| formula | space group | system | theory | remark | result | lab value |
|---|---|---|---|---|---|---|
| SrZnB₂O₅ | C2 | - | HSE | - | calculated band-gap energy 5.61 eV | - |
| Tl2Cu2SnTe4 | Fmm2 | (100) surface | r²SCAN | - | γ_surf 0.19 J/m2 | - |
| calcium pyrovanadate | C2/m | - | r2SCAN+U | - | ΔE_f -2.92 eV atom⁻¹ | Ca2V2O7 (P-1): formation enthalpy = -3083 kJ/mol (298 K, Kubaschewski's thermochemical tables) |
| ordered Mg₀.₅Zn₀.₅SiP₂ | I4̄ | - | r2SCAN+rVV10, without spin-orbit coupling, over all directions | - | CBM effective mass 0.35 m_e | - |
| Pt₃₁ZrS₃₂ | Imm2 | - | r²SCAN | - | calculated band-gap energy 0.00 eV | - |
| θ-tantalum nitride | P6̄m2 | dilute Pt impurity | r²SCAN | - | dilute heat of solution of Pt 3.49 eV; enthalpy of dissolution per Pt atom at saturation 3.98 eV; ΔV per Pt atom 2.0 Å³ | - |
| La₂SnO₅ | Pnma | - | evGW0 | - | calculated band-gap energy 5.06 eV | - |
| η-manganese(II) nitride | - | - | r²SCAN | - | elongation of the crystal's equilibrium form 1.21; equilibrium crystal shape (ECS) flatness 1; weighted surface energy of the Wulff shape 1.067 J/m2 | - |
| Sc₇Rh₂Te₂ | Imm2 | - | GGA-PBEsol | - | calculated density 5.50 g/cm^3; energy above the convex hull of competing phases 24 meV atom⁻¹; DOS at the Fermi level 0.85 per eV per atom | - |
| BaAuSn₃(112) slab | I4mm | - | r²SCAN | - | r2SCAN energy change on adsorption of H₂O without dissociation -0.68 eV | - |
| magnesium orthotellurate | R3 | - | r²SCAN | - | calculated band-gap energy 3.94 eV | - |
| Pb₂Bi₂Te₄S | P3̄m1 | - | HSE06+D3 | - | calculated band-gap energy 0.72 eV | - |
| Lu₂MgNi₉(011̄5) slab | R3m | - | r²SCAN | - | γ_surf 2.07 J/m2 | - |
| AuZr₁₅O₃₂ | I4̄2m | - | r²SCAN | - | calculated band-gap energy 0.89 eV | - |
| Mg3Al4Rh(HPO4)4(PO4)4·8H2O | P1 | (111) surface | r²SCAN | may be polar | γ_surf 0.82 J/m2 | - |
| In₃PS₃ | Pmn2₁ | - | r2SCAN+rVV10 | - | calculated density 4.27 g/cm^3; energy above the convex hull of competing phases 59 meV atom⁻¹; crystal binding energy relative to isolated atoms 3.55 eV atom⁻¹ | In3PS3 (cubic): density = 4.99 g/cm³ |